r2SCAN run on PbAl2SnO6 (space group P4/mmm) finished: volume = 10 Å³ per atom
r2SCAN run on In2 Ni1 Pd1 (space group Pmm2, No. 25), +0.5% biaxial strain in the (001) plane finished: volume = 16 Å³ per atom
AM05 run on Pd2Cd (space group P63/mmc) finished: volume = 16 Å³ per atom
SevenNet-0 (machine-learned potential) run on O1 S2 Sc6 Se6 (space group Imm2, No. 44) finished: volume = 32 Å³ per atom
HSE06 run on Li2ZnGeTe4 (space group I-42m) finished: volume = 29 Å³ per atom
PET-OMat-S (machine-learned potential) run on As5 Ce1 (space group P2_1/m, No. 11) finished: volume = 23 Å³ per atom
HSE06 run on Sr2YBiO2Te3 (space group Cm), -2.4% biaxial strain in the (001) plane finished: volume = 27 Å³ per atom
MACE-MPA-0 (machine-learned potential) run on Ba5 O6 Y1 (space group C2/m, No. 12) finished: volume = 21 Å³ per atom
Hartree-Fock run on Ca1 Mg1 O10 Ti4 (space group Amm2, No. 38) finished: volume = 14 Å³ per atom
r2SCAN run on HfCuSiP (space group P4/nmm) finished: volume = 15 Å³ per atom
rVV10 run on C4H5N3O5 (space group P-1, No. 2) finished: volume = 9 Å³ per atom [experimental value: volume 9.84 Å³/atom (170 K, diffraction)]
HSE06 run on Co2 Mo4 Ta3 (space group P-3m1, No. 164) finished: volume = 16 Å³ per atom
r2SCAN+D3(BJ) run on Hf1 S4 Se6 Sn4 (space group P3m1, No. 156), +2% biaxial strain in the (0001) plane finished: volume = 25 Å³ per atom
HSE06 run on As1 Pb1 Sc4 Te2 (space group P2/m, No. 10) finished: volume = 24 Å³ per atom
r2SCAN run on SrCaZnP2 (space group Cmc21) finished: volume = 23 Å³ per atom
PET-OMat-S (machine-learned potential) run on Hf1 O8 Ti3 (space group Cm, No. 8), +1% biaxial strain in the (001) plane finished: volume = 12 Å³ per atom